Calculated properties

As measured, BaAg2SiS4 (I-42m) has a smallest direct gap of 2.7 eV (powder, diffuse reflectance). We ran r2SCAN meta-GGA on BaAg2SiS4 [I222, No. 23] and found that its calculated direct gap E_g,dir is 1.673 eV. When BaSr2LaO4 [Cm] is calculated with MACE-MPA-0 (machine-learned potential), the enthalpy of formation is -2.8 eV per atom. Experimentally, CsS (Immm) has a density of 3.83 g/cm³. We ran HSE06 hybrid DFT on CsS (cesium sulfide) [P-6m2, No. 187] and found that its calculated density is 3.391 g/cm³, its nearest-neighbor distance averaged over all atoms is 2.845 Å, its a is 5.582 Å, its c-axis lattice parameter is 5.987 Å and its average of the 6 shortest interatomic distances from the Cs site is 3.576 Å. When the Mn-Fe-Co compound MnFe2Co3 [P4/mmm, No. 123] is calculated with MACE-MPA-0 (machine-learned potential), the frequency of the lowest Γ-point optical mode (negative values denote imaginary frequencies) is 142.4 cm^-1. When AgSb3 (silver antimonide) [P4/mmm, No. 123] is calculated with HSE06 hybrid DFT (remark: doubtful: it relaxed to a cell whose proportions differ from the given one's by over 8%), the volume per atom is 25 Å3/atom. As measured, Zn2GeO4 (R-3) has a volume of 13.41 Å³/atom (diffraction). When Zn2GeO4 [Imma] is calculated with HISS, the volume per atom is 10 Å3/atom. When the Ru-Rh-Pt compound RuRh2Pt [I-4m2, No. 119] (+1% axial strain in the [001] direction) is calculated with WC, the volume per atom is 14 Å3/atom. We ran r2SCAN+SOC on NaHgSbS4 [I-4, No. 82] and found that its m_h* (harmonic average over directions) is 1.830 mₑ. When BaCd2AgGe (barium cadmium silver germanide) [I4mm, No. 107] is calculated with r2SCAN meta-GGA, the DOS near E_F (about ±0.2 eV) is 0.349 states/eV per atom, the orientationally averaged unscreened plasma frequency is 4.545 eV, the Drude plasma frequency for light polarized in the basal plane is 4.233 eV, the c-axis Drude plasma frequency is 5.113 eV, the orientation-averaged ρλ product is 18.52 10⁻¹⁶ Ω m² and the (ρλ)_ab is 19.59 10⁻¹⁶ Ω m². When ordered Mo0.25W0.75O3 [Cm, No. 8] is calculated with PET-MAD-S 1.6 (machine-learned potential) (remark: doubtful: the cell and its end members may not have kept one structure), the mixing energy relative to WO3 and MoO3 in the P-421m structure is 3.274 meV per atom. When Zn6ZrO8 (zinc zirconium oxide) [Fm-3m, No. 225] is calculated with r2SCAN meta-GGA, the low-frequency dielectric constant is 27. We ran PET-MAD-S 1.6+D3(BJ) (machine-learned potential) on ordered Na2Se0.5S0.5 [P4/mmm, No. 123] (SL with (m, n) = (1, 1)) and found that its κ_l,avg (300 K) is 5.134 W/(m K), its phonon thermal conductivity perpendicular to the c-axis at 300 K is 5.398 W/(m K), its c-axis phonon thermal conductivity κ_ph at T = 300 K is 4.607 W/(m K) and its mean κ_lat of the monoisotopic crystal at T = 300 K is 5.187 W/(m K). When GeSi7 [P-4m2] (-1.5% uniaxial strain along [001]) is calculated with r2SCAN meta-GGA, the volume per atom is 20 Å3/atom. We ran HISS on the Nb-Rh compound NbRh5 [Cmmm, No. 65] ((001) in-plane biaxial strain of +1.2%) and found that its volume per atom is 14 Å3/atom. We ran r2SCAN meta-GGA on Ta4V2C3 [P3m1] and found that its basal-plane ρ_e-ph at 300 K is 25.09 uOhm cm, its c-axis electron-phonon resistivity at 300 K is 24.23 uOhm cm, its EPC constant λ is 0.204 and its electron mean free path at 300 K is 12.21 nm. When the Nb-Mo compound Nb3Mo2 [I4/mmm, No. 139] is calculated with r2SCAN+D3(BJ), the DOS near E_F (about ±0.2 eV) is 0.736 states/eV per atom.